We ran PET-MAD-S 1.6 (machine-learned potential) on trigonal Ag2GaInO4 in #164 and found that its cell volume per atom is 13.3 Å³/atom. When Sr2Ta2O7 in Cmcm (at 10 GPa) is calculated with SevenNet-0+D3(BJ) (machine-learned potential), the cell volume per atom is 13.1 Å³/atom. In the lab, Sr2Ta2O7 (Cmc21) at ambient pressure shows a volume of 13.84 Å³/atom (diffraction). We ran vdW-DF3-opt2 on TiWInC in P-6m2 and found that its cell volume per atom is 14.5 Å³/atom. When cubic Al2RuTi in #216 is calculated with PET-OMAD-S (machine-learned potential), the cell volume per atom is 14.3 Å³/atom. When tetragonal BrK3O4 in #139 is calculated with r2SCAN-L, the cell volume per atom is 22.1 Å³/atom. When hexagonal H6HfK2 in #189 (+0.5% biaxial strain in the (0001) plane) is calculated with r2SCAN, the cell volume per atom is 12.6 Å³/atom. We ran r2SCAN on GaAl2N3 in Imm2 (at 10 GPa) and found that its cell volume per atom is 10.3 Å³/atom. We ran PET-OMat-S (machine-learned potential) on trigonal HRbSbSc in #156 and found that its cell volume per atom is 32.3 Å³/atom. When orthorhombic AgCuIn4Sn4 in #38 is calculated with vdW-DF, the cell volume per atom is 27.4 Å³/atom. When diamond cubic Sn (-1.2% biaxial strain in the (001) plane) is calculated with LDA, the cell volume per atom is 33.6 Å³/atom. When unstrained Sn (Fd-3m) is measured, the volume is 34.19 Å³/atom (diffraction). We ran r2SCAN+D3(BJ) on orthorhombic FH3K2Mg in #71 (+1% biaxial strain in the (001) plane) and found that its cell volume per atom is 15.3 Å³/atom. We ran BEEF-vdW on tetragonal Mg2ScSn in #123 (at 2 GPa) and found that its cell volume per atom is 21.3 Å³/atom.